Simulation summary

Task: estimate the r²SCAN result for Na₂Bi₂Al₃F₁₇ [C2/m].
Answer: ρ 4.78 g/cm^3, energy above the convex hull of competing phases 47 meV per atom and cohesive energy Ec 4.63 eV/atom

Task: estimate the r²SCAN result for NpFe2Ge2 [C2/m].
Answer: largest atomic magnetic moment 3.73 μB, magnetic polarization J 0.00 T, unsigned degree of spin polarisation at EF 0.0 % and energy gain of the FM state over the most stable alternative spin configuration -30 meV per magnetic atom

Task: estimate the r2SCAN+U fit to orders result for RbCoF4 [Cmcm] (transition: Néel).
Answer: Weiss constant from a fit to ordered spin states -494 K, width of the magnon spectrum from mapping the energies of magnetic orders onto a spin model 62 meV and spin-wave speed c from a spin model fitted to the energies of magnetic orderings 26.4 km/s

Task: estimate the r2SCAN+rVV10 result for Fe₄O₆·3H₂O [P1].
Answer: largest atomic magnetic moment 3.80 μB, magnetic polarization J 0.00 T and energy gain of the FM state over the most stable alternative spin configuration -382 meV per magnetic atom

Q: What does r²SCAN give for Fe2Si3 [P-4c2]?
A: The ρ is 5.58 g/cm^3 and the cohesive energy Ec is 4.84 eV/atom.

Q: What does r²SCAN give for Ti₂InC MAX phase?
A: The modulus of rigidity (G) is 106.1 GPa and the tensile modulus is 253 GPa.

Q: What does HSE06 give for Ca2Al2O5 [Ima2]?
A: The computed min. direct gap is 5.34 eV, the ρ is 3.50 g/cm^3 and the energy above the convex hull of competing phases is 13 meV per atom.
Measurements on it find a density of 3.481 g/cm³ (X-ray density).

Q: What does r2SCAN linear response give for CsCoFeO4 [I-4] (transition: Curie)?
A: The linear-response Curie–Weiss temperature ΘCW is -2233 K and the magnon band width W_mag (linear-response method) is 306 meV.

Q: What does G0W0 from r2SCAN give for ZnNH [Cc] (gap: G0W0, wavelength: 589, thickness: 500)?
A: The computed G₀W₀ quasiparticle gap to which the spectrum is aligned is 2.51 eV.

Task: estimate the r²SCAN result for Mg₂RuB₂ [Immm].
Answer: total magnetic moment per atom 0.00 μB per atom

Task: estimate the r2SCAN+rVV10 result for BaSrI₃ [Cm].
Answer: total magnetic moment per atom 0.00 μB per atom

Task: estimate the HSE06 result for BeCO₃ [P3₁21].
Answer: enthalpy of formation -1.96 eV/atom
Measurements on BeCO3 (phase not stated) find a formation enthalpy of -245 kcal/mol (298.15 K).

Q: What does PBEsol give for antiperovskite Cr₃GaN?
A: The total magnetic moment per atom is 0.00 μB per atom.

Q: What does r²SCAN give for Cu₂MnFeS₄ [I-42m]?
A: The total DOS at the Fermi energy is 0.321 per eV per atom.

Task: estimate the r²SCAN result for Nd2O2(O2) [C2/m].
Answer: ρ 6.79 g/cm^3 and energy above the convex hull of competing phases 85 meV per atom

Q: What does PBE give for NbFe₃B₂ [P6/mmm]?
A: The ρ is 7.69 g/cm^3 and the cohesive energy Ec is 6.05 eV/atom.

Task: estimate the r²SCAN result for ordered Hf₀.₅Zr₀.₅O₂ [R-3m].
Answer: enthalpy of formation -3.70 eV/atom

Task: estimate the PBE result for TlCu₃S₂ [P-3m1] (NSP calculation).
Answer: enthalpy of formation -0.24 eV/atom
When TlCu3S2 (C2/m) is measured, the formation enthalpy is -159 kJ/mol (298 K, EMF).

Task: estimate the G0W0 from r2SCAN (with r2SCAN's spin-orbit coupling added) result for CaHgO2 [R-3m].
Answer: computed G0W0+SOC direct band gap 4.79 eV and computed direct QP gap minus fundamental QP gap (G_0W_0, SOC included) 0.48 eV

Task: estimate the PBE result for NaMgP [P4/nmm].
Answer: total magnetic moment per atom 0.00 μB per atom

Task: estimate the r2SCAN+U result for LiMnBO3 [Cc].
Answer: enthalpy of formation -2.39 eV/atom

Q: What does r2SCAN+U give for U₄O₉ [Pm-3m]?
A: The atomic volume is 12.3 A^3/atom.

Q: What does r2SCAN+U+rVV10 give for RbCrCl₃ [I4/mcm]?
A: The largest atomic magnetic moment is 3.47 μB, the magnetic polarization J is 0.38 T, the unsigned degree of spin polarisation at EF is 100 % and the energy gain of the FM state over the most stable alternative spin configuration is 10 meV per magnetic atom.

Task: estimate the PBE result for ScTaOs₂ [Fm-3m].
Answer: atomic volume 16.3 A^3/atom

Q: What does HSE06 give for NiFeO(AsO₄) [C2/c]?
A: The atomic volume is 11.7 A^3/atom.

Q: What does PBE give for CsCr₂S₂ [I4/mmm]?
A: The ρ is 4.52 g/cm^3, the energy above the convex hull of competing phases is 119 meV per atom, the cohesive energy Ec is 3.72 eV/atom and the total DOS at the Fermi energy is 0.47 per eV per atom.

Task: estimate the r2SCAN+rVV10 result for Rb₂Na₃TlSe₄ [P4₂/mcm].
Answer: enthalpy of formation -1.09 eV/atom

Q: What does HSE06 give for Co₂UO₆ [P-31m]?
A: The computed min. direct gap is 2.63 eV and the ρ is 8.19 g/cm^3.

Q: What does r²SCAN give for NiCuBe₂ [Fm-3m]?
A: The total magnetic moment per atom is 0.00 μB per atom.

Q: What does r²SCAN give for α-Nb₂C [Pnma]?
A: The modulus of rigidity (G) is 126.8 GPa and the tensile modulus is 323 GPa.

Q: What does r2SCAN+U+rVV10 give for RhO(OH) [Cmc2₁] (NSP calculation)?
A: The computed min. direct gap is 0.83 eV.

Task: estimate the r2SCAN+U result for Li₄CoRuO₆ [C2].
Answer: enthalpy of formation -1.81 eV/atom